DFT results

Within TPSSh, FeGe2 [P42/mnm] is found to have a cell volume per atom of 16 Å^3/atom.
Within DFT (PBEsol), BaSrIn [F-43m] is found to have a cell volume per atom of 45 Å^3/atom.
C40 TaGe2 [P6422] was studied in mBEEF, where its cell volume per atom equals 16 Å^3/atom. Experiment gives it a volume of 15.79 Å³/atom (diffraction).
ordered LaAl0.5Ga0.5O3 [P21/c] was studied in DFT (PBEsol), where its cell volume per atom equals 11 Å^3/atom.
Hf2Ni2Sn [P42/mnm] was studied in DFT (PBEsol), where its cell volume per atom equals 16 Å^3/atom.
Within PET-OMat-S+D3(BJ) (machine-learned potential), ordered AlAs0.8P0.2 [I-4] is found to have a cell volume per atom of 22 Å^3/atom.
CaPbCu2As2F2 [Imma] was studied in r2SCAN meta-GGA, where its cell volume per atom equals 17 Å^3/atom.
Within EAM (force field), Ti3Ag2Al [P4/mmm] is found to have a cell volume per atom of 18 Å^3/atom.